Simulation summary

Calculations on Ca$_{2}$MnOsO$_{6}$ (space group No. 87) with r²SCAN yield a net moment of 0.21 μB/atom.

With LDA, we obtain for Sn$_{3}$S$_{4}$Se$_{2}$ (space group No. 156) a calculated smallest direct gap of 0.904 eV.

With PBEsol, we obtain for a two-dimensional (2D) nanosheet of BiInSb$_{4}$Te$_{9}$ (biaxial in-plane strain ε = +0.8%) (remark: doubtful) an ionization energy of 5.05 eV.

With MS2, we obtain for Li$_{2}$PbPBi (space group No. 99) a volume of 24.0 Å³/atom.

Calculations on ordered Sc$_{0.5}$In$_{0.5}$N (space group No. 164) (ε = +2.4% along [0001], all other strain components zero) with PET-MAD-S 1.6 (machine-learned potential) yield an energy relative to the unstrained cell of 8.287 meV/atom and a uniaxial stress, positive in tension of 9.061 GPa.

With PBE0@PBE, we obtain for wurtzite GaP (space group P63mc) (+1.6% uniaxial strain along [11-20]) a calculated band gap of 2.59 eV. Measurements on GaP (P63mc) find a band gap of 2.19 eV (nanostructure, film, 10 K, photoluminescence excitation).

Calculations on Ta$_{5}$TiC$_{3}$Si$_{3}$ (space group No. 8) with PET-OMAD-S (machine-learned potential) yield a shear modulus (Hill average) of 72.24 GPa and a Young's modulus (Hill average) of 193.3 GPa.

Calculations on LaInTe3 (space group P3m1) with MACE-MPA-0+D3(BJ) (machine-learned potential) (remark: without LO-TO splitting) yield a top optical phonon of 180 cm-1.

With PBEsol, we obtain for CdNi$_{2}$O$_{4}$ (space group No. 227) (biaxially strained by +1.5% in the (110) plane) a volume of 10.9 Å³/atom.

With HSE03, we obtain for ScInGaN3 (space group P3m1) (+2.25% uniaxial strain along [1-100]) a calculated band gap of 1.59 eV.

Calculations on NaI (space group Fm-3m) with r²SCAN yield a melting point of 839.5 K. Measurements on it find a melting point of 661 °C, or 934 K (crystal containing minor NaI dihydrate, differential thermal analysis).

Calculations on CaHfSb2S2 (space group P4mm) with PET-MAD-S 1.6 (machine-learned potential) yield an energy of formation of -1.14 eV/atom.